compound & space group & system & theory & remark & result & observed \\
\hline
Ge1 Ni1 Si1 & F$\bar{4}$3m & - & RPBE & - & volume 15.0 Å³/atom & - \\
C1 Nb1 & Fm$\bar{3}$m & constrained to the HfC lattice & DFT-LDA & - & density of states within about 0.2 eV of the Fermi level 0.402 states/eV per atom; mean Fermi velocity 7.549 10⁵ m/s; shear modulus (Hill average) 174.1 GPa; Young's modulus (Hill average) 410.9 GPa; elastic constant C12 83.98 GPa; elastic constant C44 161.1 GPa & unstrained C1 Nb1 (Fm-3m): shear modulus = 198 GPa (room-temperature experiment of Brown et al. 1966), Young's modulus = 580 GPa; unstrained C1 Nb1 (rock salt, Fm-3m): C12 = 200 GPa (single crystal), C44 = 150 GPa (single crystal) \\
KPbCl3 & Pm-3m & - & revPBE+D3(BJ) & doubtful: it includes the strain energy of another functional's geometry & formation energy -1.56 eV/atom & - \\
Cu6 Fe1 Ge1 S8 & F$\bar{4}$3m & - & DFT-LDA & - & magnetic moment 0.14 μB/atom & - \\
Al1 As1 Ga1 N1 & P3m1 & - & r2SCAN meta-GGA & - & density of states within about 0.4 eV of the Fermi level 0.087 states/eV per atom & - \\
Cu1 Ni3 & Cmmm & - & DFT (PBE) & - & density 8.858 g/cm³; mean distance to the nearest neighbour 2.433 Å; lattice constant a 2.575 Å; lattice constant b 4.177 Å; lattice constant c 8.353 Å; shortest distance from Ni to another atom 2.426 Å & - \\
ordered Ta$_{0.5}$Nb$_{0.5}$C & R$\bar{3}$m & - & WC & - & density of states within about 0.2 eV of the Fermi level 0.345 states/eV per atom; mean Fermi velocity 7.349 10⁵ m/s & - \\
ordered GaSe$_{0.75}$S$_{0.25}$ & - & two-dimensional crystal & PBE+D3(BJ) & - & electron effective mass 0.19 m_e & - \\
Sb2 Se3 & - & two-dimensional crystal, biaxially strained in plane by +1% & DFT (PBEsol) & - & mean distance to the nearest neighbour 2.689 Å; height between the outermost atoms 5.907 Å; shortest distance from Sb to its first shell of neighbours 2.609 Å; longest distance from Sb to its first shell of neighbours 3.011 Å & - \\
Ce1 In5 Rh1 & P4/mmm & (001) plane strained biaxially by -2.4% & DFT (PBE) & - & strain normal to the (001) plane 1.950 % & - \\
Zr4CoPt15 & P4/mmm & - & DFT (PBE) & - & formation energy -0.82 eV/atom & - \\
As1 Fe1 Mn1 & P$\bar{6}$2m & (10$\bar{1}$0) plane strained biaxially by +0.75% & DFT (PBE) & - & magnetic moment 1.48 μB/atom & - \\